Na$_2$CN (space group R3m); r2SCAN+rVV10; net magnetization: 0.00 μ_B/atom
Li$_2$In$_2$GeSe$_6$ (space group Cc); r2SCAN+rVV10; heaviest directional mass among electrons and holes: 1.87 mₑ
TiMoB$_2$O$_8$ (space group I-4m2), gap: HSE06, wavelength: 589, thickness: 500; r2SCAN with independent particles and HSE06's gap, at 589 nm; n at 589 nm (for ħω < direct E$_g$): 2.64; birefringence at 589 nm (if below the direct band gap): 0.035
Na5PrW4O16 (space group I41/a), no spin; r²SCAN; ρ: 5.54 g/cc
Mg$_2$Zr (space group P4/nmm); r²SCAN; calculated band gap E$_g$: 0.00 eV
Li$_3$NbS$_4$ (space group Pm-3m); r2SCAN+rVV10; ρ: 3.26 g/cc; cohesive energy (E$_{coh}$): 4.10 eV atom⁻¹; D(E$_F$): 0.515 per eV per atom; vs measured: Li3NbS4 (rock salt): density 2.92 g/cm³ (powder, mechanochemically prepared, may contain amorphous phase, gas pycnometry)
Rb2PtCl4 (space group P4/mmm, tetragonal); r2SCAN+rVV10; ρ: 3.87 g/cc; energy relative to competing phases: 28 meV per atom; cohesive energy (E$_{coh}$): 3.49 eV atom⁻¹
LiCd2BrCl4 (space group Cm); r2SCAN+D4; calculated band gap E$_g$: 3.62 eV
Y2TeF4 (space group R-3m); r²SCAN; net magnetization: 0.00 μ_B/atom
MgNb2O6 (space group R3); a learned potential, on a structure that the potential relaxed and DFT didn't; volume of the MLFF-optimized structure without DFT optimization: 12.50 Å³ per atom; MLIP formation energy (MLIP-relaxed structure, no DFT relaxation): -2.898 eV atom⁻¹; energy relative to competing phases from a machine-learning potential, on a geometry optimized with the potential but not with DFT: 97 meV per atom; vs measured: MgNb2O6 (Pbcn): volume 11.31 Å³/atom (diffraction), formation enthalpy -2576 kJ/mol (powder, DSC heat of reaction of MgO with Nb2O5)
NaAlBr$_4$ (sodium aluminum bromide) (space group I4$_1$/a); r2SCAN+rVV10; net magnetization: 0.00 μ_B/atom
BiVO$_4$ (bismuth orthovanadate) (space group Pmn2$_1$); r²SCAN; volume: 14.8 Å³ per atom; vs measured: BiVO4 (Pbcn): volume 13.51 Å³/atom (diffraction)
NaSi$_2$N$_3$ (space group Cmc2$_1$); r²SCAN; electronic contribution to the dielectric constant: 3.90; frequency of the lowest-lying optical mode: 203 cm⁻¹; highest phonon frequency at Γ with the non-analytical term correction: 1262 cm⁻¹; Pekar factor 1/ε$_∞$ − 1/ε_0: 0.132
BaC$_4$O$_4$ (barium squarate) (space group P4/mcc); r²SCAN; ρ: 3.08 g/cc; cohesive energy (E$_{coh}$): 6.08 eV atom⁻¹
BiHfSbO$_6$ (space group P312); r²SCAN; static k value: 34.1
ReIrAs4 (space group P21212); r²SCAN; formation energy: -0.30 eV atom⁻¹